Q: What does HSE12s give for Rh$_3$PtAl$_4$ (space group Pmmm, No. 47)?
A: The average volume per atom is 13.3 Å³ per atom.

Task: estimate the GFN1-xTB (tight binding) result for ordered Ga$_{0.75}$Al$_{0.25}$As (space group Pmm2, No. 25).
Answer: average volume per atom 23.4 Å³ per atom

Task: estimate the DFT (PBEsol) result for Zr$_2$VB$_4$ (space group Immm, No. 71).
Answer: average volume per atom 10.8 Å³ per atom

Q: What does r2SCAN meta-GGA give for BaZn$_2$GeSn (space group I4mm, No. 107)?
A: The average volume per atom is 23.8 Å³ per atom.

Q: What does HSE06 hybrid DFT give for Sn4AsI3Br2 (space group C2/m)?
A: The average volume per atom is 37.2 Å³ per atom.

Task: estimate the DFT-LDA result for BaInO$_3$ (space group Pm$\bar{3}$m, No. 221).
Answer: average volume per atom 14.3 Å³ per atom

Q: What does MACE-MPA-0 (machine-learned potential) give for Sr$_4$CdO$_5$ (space group I4/mmm, No. 139)?
A: The average volume per atom is 16.8 Å³ per atom.

Task: estimate the MS1 result for Ti$_7$Cr (space group Cmmm, No. 65).
Answer: average volume per atom 16.6 Å³ per atom

Q: What does r²SCAN+SOC give for GaAl$_5$N$_3$As$_3$ (space group P3m1, No. 156)?
A: The average volume per atom is 16.0 Å³ per atom.

Task: estimate the HISS result for TiGeO$_4$ (space group P$\bar{4}$2$_1$m, No. 113).
Answer: average volume per atom 9.6 Å³ per atom

Q: What does DFT (PBEsol) give for GaAl7N8 (space group Cmmm) (+2% biaxial strain in the (001) plane)?
A: The average volume per atom is 8.7 Å³ per atom.

Measurements on YAu (Pm-3m) find a volume of 22.54 Å³/atom (diffraction).
Task: estimate the HSEsol result for YAu (space group Cmcm, No. 63).
Answer: average volume per atom 23.2 Å³ per atom

Task: estimate the HSE06 hybrid DFT result for ZrTi$_2$CdIn$_2$ (space group I4/mmm, No. 139).
Answer: average volume per atom 19.8 Å³ per atom

Q: What does HSE12s give for Y$_5$C (space group C2/m, No. 12)?
A: The average volume per atom is 28.6 Å³ per atom.

Task: estimate the DFT-LDA result for AgVGe (space group P4/nmm).
Answer: average volume per atom 15.2 Å³ per atom

Task: estimate the HSE06 hybrid DFT result for ZrAuCuZn (space group F-43m).
Answer: average volume per atom 16.5 Å³ per atom